{"compound": "LuGaO₃", "space_group": "#156", "system": "-2.4% biaxial strain in the (0001) plane", "method": "MACE-MPA-0+D3(BJ) (machine-learned potential)", "volume per atom [Å³ per atom]": 12.0}
{"compound": "Fe₃Co₂", "space_group": "#139", "system": "+2.25% biaxial strain in the (001) plane, other dimensions held", "method": "PBE", "D(E) averaged from about 0.2 eV below to about 0.2 eV above EF [states/eV per atom]": 0.593, "spin polarization P close to the Fermi level [%]": -51.47, "maximum spin magnetic moment on a single atom [Bohr magnetons]": 2.830}
{"compound": "BaSrSnTiO₆", "space_group": "#25", "method": "PBEsol", "mass per unit volume [g cm⁻³]": 6.199, "average nearest-neighbour interatomic distance [Å]": 2.109, "lattice constant a [Å]": 5.650, "b [Å]": 5.672, "c-axis lattice parameter [Å]": 4.075, "average distance from the Sn site to its 6 nearest neighbors [Å]": 2.050}
{"compound": "hcp aluminium", "method": "PBE", "Debye temperature (elastic) [K]": 377.6, "observed": "Al (fcc, Fm-3m): Debye temperature = 390 K (calorimetric, approximate)"}
{"compound": "chromium orthoniobate", "space_group": "#65", "method": "WC", "D(E) averaged from about 0.2 eV below to about 0.2 eV above EF [states/eV per atom]": 0.171, "spin polarization P close to the Fermi level [%]": 90.56, "maximum spin magnetic moment on a single atom [Bohr magnetons]": 2.512}
{"compound": "Rh₃Si₂", "space_group": "#164", "system": "-3% biaxial strain in the (10-10) plane", "method": "MACE-MPA-0 (machine-learned potential)", "volume per atom [Å³ per atom]": 13.7}
{"compound": "SrPbTi2O6", "space_group": "P4/mmm", "system": "+2.4% biaxial strain in the (001) plane, other dimensions held", "method": "r2SCAN", "calculated band gap Eg [eV]": 2.18, "observed": "Pb0.5Sr0.5TiO3 (alloy): optical gap = 3.55 eV (film)"}
{"compound": "stannite Cu2ZnGeSe4", "space_group": "I-42m", "method": "SCAN", "remark": "doubtful: it includes the strain energy of another functional's geometry", "enthalpy of formation [eV atom⁻¹]": -0.39}
{"compound": "Li2PdO2", "space_group": "Immm", "system": "+3% biaxial strain in the (100) plane", "method": "B3LYP+D3(BJ)", "calculated smallest valence-to-conduction band gap at the same k-point [eV]": 3.896}
{"compound": "antimony(III) sulfide", "space_group": "#71", "method": "r2SCAN", "calculated band gap Eg [eV]": 0.00, "observed": "Sb2S3 (orthorhombic stibnite, Pnma): band gap = 1.7 eV (single crystal, optical absorption)"}
{"compound": "NaLaZr2O6", "space_group": "Fm-3m", "method": "PBEsol", "enthalpy of formation [eV atom⁻¹]": -3.13}
{"compound": "Ge₉Sn₂Si", "space_group": "#8", "method": "r2SCAN", "volume per atom [Å³ per atom]": 24.5}